- tetragonal Co8B3C [#89]: PBEsol mean atomic volume 8.3 Å³ per atom
- monoclinic SrAgZnGa [#8]: PBEsol (remark: doubtful: it relaxed to a cell whose proportions differ from the given one's by over 8%) mean atomic volume 23.1 Å³ per atom
- hexagonal Ti2Sn [#194]: LDA mean atomic volume 17.2 Å³ per atom [measured: volume = 17.81 Å³/atom (diffraction)]
- hexagonal TaRh3 [#194]: SOGGA mean atomic volume 14.1 Å³ per atom [measured: TaRh3 (Pm-3m): volume = 14.38 Å³/atom (diffraction)]
- hexagonal Y2Ni2GeSi [#187]: SG4 mean atomic volume 17.5 Å³ per atom
- RuAl2 [Fddd], +0.75% uniaxial strain along [010]: LAK mean atomic volume 14.1 Å³ per atom
- Ge-I: MS-PBEl mean atomic volume 23.1 Å³ per atom [measured: volume = 22.63 Å³/atom (298 K, diffraction)]
- V2Co3 [I4/mmm], at 16 GPa: PBEsol mean atomic volume 10.5 Å³ per atom
- GaAl4N2P3 [I-4m2], -3.6% biaxial strain in the (001) plane: r2SCAN mean atomic volume 15.2 Å³ per atom
- GaB4As4Sb [Imm2]: LDA mean atomic volume 15.7 Å³ per atom
- cubic Nb3Ru [#225]: PET-OMAD-S (machine-learned potential) mean atomic volume 16.3 Å³ per atom
- rhombohedral ordered Si0.5Ge0.125Sn0.375 [#146]: r2SCAN mean atomic volume 23.3 Å³ per atom
- Ru3Rh [P63/mmc]: r2SCAN mean atomic volume 13.5 Å³ per atom
- L10 VPt: r2SCAN mean atomic volume 14.0 Å³ per atom [measured: volume = 14.08 Å³/atom (diffraction)]
- cubic ScHfIrPd [#216]: HSE06 mean atomic volume 17.5 Å³ per atom
- Cs2AgAs [Cmcm], +1.5% biaxial strain in the (001) plane: r2SCAN mean atomic volume 37.6 Å³ per atom
- monoclinic KAgZn3S3O [#8]: PBEsol mean atomic volume 19.3 Å³ per atom
- Ag2In2SeS3 [C2]: SevenNet-0+D3(BJ) (machine-learned potential) mean atomic volume 25.1 Å³ per atom
- tetragonal GeSi2 [#141], ε_[100] = -2%, uniaxial: PBEsol mean atomic volume 20.6 Å³ per atom
- orthorhombic Ta3Ir2NiZnAl2 [#38]: HSE12s mean atomic volume 15.0 Å³ per atom
- monoclinic RbLiZnS2 [#15]: LDA mean atomic volume 20.8 Å³ per atom
- tetragonal BaTiO3 [#99]: r2SCAN mean atomic volume 13.0 Å³ per atom [measured: volume = 12.86 Å³/atom (diffraction)]
- TaNb5Co2 [I4/mmm]: MS-PBEl mean atomic volume 15.9 Å³ per atom
- rhombohedral TiSiC2 [#160]: PBEsol mean atomic volume 11.6 Å³ per atom
- orthorhombic Mo3AlGa2Sb3 [#42], (100) biaxial strain, ε = -0.8%: PET-OMAD-S (machine-learned potential) mean atomic volume 16.7 Å³ per atom
- ZrTa3Si4Te4 [I4mm]: r2SCAN+D3(BJ) mean atomic volume 21.2 Å³ per atom
- half-Heusler TiPtGe, (110) biaxial strain, ε = +1.5%: PET-MAD-S 1.6 (machine-learned potential) mean atomic volume 17.8 Å³ per atom
- monoclinic ordered Mg0.25Zn0.75Se [#6]: HSE06 mean atomic volume 24.0 Å³ per atom
- monoclinic ordered InSb0.75P0.25 [#8], ε_[001] = +2%, uniaxial: HSE06 mean atomic volume 32.9 Å³ per atom
- trigonal NaGaPH [#156]: r2SCAN mean atomic volume 17.2 Å³ per atom
- monoclinic VH4O2Cl2 [#12]: SevenNet-0 (machine-learned potential) (remark: not the ground state) mean atomic volume 13.5 Å³ per atom
- orthorhombic K2AuBr3Cl [#38]: HSE06 mean atomic volume 34.2 Å³ per atom